DFT results

Compound & Symmetry & System & Functional & Remark & Result & experimental value \\
\hline
Hf$_5$CrN$_6$ & P4/mmm & - & DFT-PBEsol & - & density of states within about 0.4 eV of the Fermi level 0.322 states/eV per atom; spin polarisation near the Fermi level 1.94 %; largest spin moment on one atom 2.564 μB & - \\
KLaZrO$_4$ & P4/nmm & - & MACE-MPA-0 (machine-learned potential) & - & shear modulus (Hill average) 41.89 GPa; Young's modulus (Hill average) 108.5 GPa; elastic constant C11 153.4 GPa; elastic constant C12 33.37 GPa; elastic constant C13 70.17 GPa; elastic constant C33 146.8 GPa & - \\
Li$_2$ZrF$_6$ & P-31m & -0.5% (0001) biaxial strain & DFT-PBEsol & - & static dielectric constant 9.6 & - \\
Cu2Zn & I4/mmm & - & DFT-r2SCAN & - & density of states within about 0.2 eV of the Fermi level 0.288 states/eV per atom; mean Fermi velocity 10.71 10⁵ m/s & - \\
La$_2$O$_3$ & P-3m1 & - & DFT (LDA) & - & static dielectric constant 24.0 & static permittivity = 30 (hexagonal) \\
LiNbO$_2$ & P3m1 & - & SevenNet-l3i5 (machine-learned potential) & - & energy relative to the P63/mmc order 211.5 meV/atom & - \\
GaAlAs$_2$ & Cm & - & DFT-PBEsol & doubtful & electron effective mass 0.19 electron masses & - \\
zinc-blende CdSe & - & - & DFT-PBEsol & - & shear modulus (Hill average) 15.67 GPa; Young's modulus (Hill average) 42.78 GPa; energy relative to the wurtzite structure -1.13 meV/atom & CdSe (F-43m): Young's modulus = 53 GPa (film, on GaSb (211)B substrate, nanoindentation); CdSe (P63mc): shear modulus = 15.29 GPa (polycrystal, 295 K, from pulse-echo speeds of sound) \\
HfWO$_5$ & Pm & - & PET-OMAD-S (machine-learned potential) & - & lowest optical phonon at the zone centre (negative if imaginary) -76.64 cm⁻¹ & - \\
TiSnWSe$_6$ & Cm & - & PBE+D3(BJ) & - & mean distance from the W site to its 6 nearest neighbours 2.552 Å & - \\
MnFe$_3$ & C2/m & -0.75% [100] uniaxial strain & MACE-MPA-0 (machine-learned potential) & - & energy relative to the unstrained cell 0.471 meV/atom; uniaxial stress, positive in tension -1.944 GPa & - \\
In$_2$AlP$_3$ & P3m1 & in the In$_2$AlAs$_3$ lattice & GW (G₀W₀@PBE) & - & calculated smallest direct gap 1.054 eV & - \\
InGaTe$_2$ & I4/mcm & - & DFT-PBEsol & - & calculated band gap 0.00 eV & - \\
SnC2Si9 & P3 & - & HSE06@PBE & - & calculated band gap 1.21 eV & - \\
Fe$_2$Pt$_3$Co$_3$ & P4mm & - & EAM (force field) & - & elastic constant C44 99.14 GPa; Poisson's ratio (Hill average) 0.373; longitudinal speed of sound in a polycrystal 4.269 km/s; transverse speed of sound in a polycrystal 1.922 km/s; elastic Debye temperature 278.9 K & - \\
ZnGeN$_2$ & P2$_1$/c & -1.5% (001) biaxial strain & DFT-PBEsol & - & lattice constant a 5.400 Å; lattice constant b 6.286 Å; lattice constant c 5.545 Å; density 5.858 g/cm³; mean distance to the nearest neighbour 1.891 Å; shortest distance from Zn to its first shell of neighbours 1.961 Å & - \\